Simulation summary

## Ni2GeTe3 (P21)
r2SCAN+rVV10 results
average volume per atom: 19.9 Å³/atom

## Rb2Tl2HgMn5Te8 (Pccm, No. 49)
r2SCAN+rVV10 results
average volume per atom: 32.0 Å³/atom

## K2Ba4Zn5Sn29 (R3m, No. 160)
r2SCAN+rVV10 results
average volume per atom: 32.5 Å³/atom

## Ba4Bi3HgO12 (P4/m)
r2SCAN+rVV10 results
average volume per atom: 15.9 Å³/atom

## vacancy-ordered double perovskite Cs2SnCl6 (Fm-3m)
r²SCAN results
average volume per atom: 32.0 Å³/atom
measured: volume = 30.78 Å³/atom (diffraction)

## Ti4GeB4N (R3m, No. 160)
r²SCAN results
average volume per atom: 10.2 Å³/atom

## InSbS4 (P2/m, No. 10)
r2SCAN+rVV10 results
average volume per atom: 23.0 Å³/atom

## marcasite LiO2 (Pnnm)
r²SCAN results
average volume per atom: 9.0 Å³/atom
measured: volume = 9.61 Å³/atom (diffraction)